Ba2SnPbO6 [No. 225], +2% biaxial strain in the (001) plane by PBE (remark: without LO-TO splitting) => ω_max(Γ) 634 cm^-1
CrMn2ScN [No. 123] by PET-OMat-S (machine-learned potential) (remark: without LO-TO splitting) => ω_max(Γ) 612 cm^-1
SrAg2O2 [No. 141] by MACE-MPA-0 (machine-learned potential) (remark: without LO-TO splitting) => ω_max(Γ) 514 cm^-1
Ba2AgSb [Fm-3m] by TPSS (remark: without LO-TO splitting) => ω_max(Γ) 92 cm^-1
NbP [I41md], at 6 GPa by optB88-vdW (remark: without LO-TO splitting) => ω_max(Γ) 398 cm^-1 [expt.: NbP (non-centrosymmetric body-centred tetragonal (NbAs type), I41md) at ambient pressure: highest zone-centre phonon = 389.2 cm⁻¹ (single crystal, 300 K, polarized micro-Raman)]
AgAl [No. 187], +0.8% biaxial strain in the (0001) plane by PBEsol (remark: without LO-TO splitting) => ω_max(Γ) 262 cm^-1
FeCoNi [No. 156] by PET-OMat-S (machine-learned potential) (remark: without LO-TO splitting) => ω_max(Γ) 269 cm^-1
3R-MoS2, +1.5% biaxial strain in the (0001) plane, other dimensions held by SevenNet-l3i5+D3(BJ) (machine-learned potential) (remark: without LO-TO splitting) => ω_max(Γ) 454 cm^-1 [expt.: unstrained MoS2 (P63/mmc): highest zone-centre phonon = 470 cm⁻¹ (300 K, infrared reflectivity)]
LiBeBi [No. 194] by PET-MAD-S 1.6 (machine-learned potential) (remark: without LO-TO splitting) => ω_max(Γ) 491 cm^-1
zincblende CuCl, +4.5% uniaxial strain along [110] by r²SCAN (remark: without LO-TO splitting) => ω_max(Γ) 175 cm^-1 [expt.: unstrained CuCl (F-43m): highest zone-centre phonon = 173 cm⁻¹ (single crystal, 80 K, Raman)]
Ca2NbPbO6 [P4/mmm] by MACE-MPA-0 (machine-learned potential) (remark: without LO-TO splitting) => ω_max(Γ) 675 cm^-1
MgLi2 [No. 227], +2% biaxial strain in the (001) plane, other dimensions held by LDA (remark: without LO-TO splitting) => ω_max(Γ) 525 cm^-1
cubic WO3, +2.4% uniaxial strain along [111], other dimensions held by MACE-MPA-0 (machine-learned potential) (remark: without LO-TO splitting) => ω_max(Γ) 557 cm^-1
zinc-blende GaAs [F-43m], +1.5% uniaxial strain along [110] by PBE (remark: without LO-TO splitting) => ω_max(Γ) 251 cm^-1 [expt.: unstrained GaAs (F-43m): highest zone-centre phonon = 269.1 cm⁻¹ (polycrystal, 295 K, micro-Raman)]
KYTi2O6 [Amm2] by SevenNet-l3i5 (machine-learned potential) (remark: without LO-TO splitting) => ω_max(Γ) 750 cm^-1
CoPd3Si8 [No. 47] by MACE-MPA-0 (machine-learned potential) (remark: without LO-TO splitting) => ω_max(Γ) 333 cm^-1
WMo2 [No. 164], +1.5% uniaxial strain along [0001] by PET-OMat-S (machine-learned potential) (remark: without LO-TO splitting) => ω_max(Γ) 232 cm^-1
Al3P2As [No. 156], +1% uniaxial strain along [0001] by PBEsol (remark: without LO-TO splitting) => ω_max(Γ) 428 cm^-1
AlBN2 [No. 156] by PBEsol (remark: without LO-TO splitting) => ω_max(Γ) 1019 cm^-1
SnSiO4 [No. 65], -0.8% biaxial strain in the (100) plane by LDA (remark: without LO-TO splitting) => ω_max(Γ) 864 cm^-1
BaTe3 [P-421m] by PET-OMat-S (machine-learned potential) (remark: without LO-TO splitting) => ω_max(Γ) 138 cm^-1
WMoSe2Te2 [No. 156], -2.4% uniaxial strain along [1-100] by MACE-MPA-0+D3(BJ) (machine-learned potential) (remark: without LO-TO splitting) => ω_max(Γ) 312 cm^-1
LiMg2Pt [No. 225], +1% biaxial strain in the (001) plane, other dimensions held by PBEsol (remark: without LO-TO splitting) => ω_max(Γ) 360 cm^-1
ZrNCl, freestanding sheet by PBEsol (remark: without LO-TO splitting) => ω_max(Γ) 648 cm^-1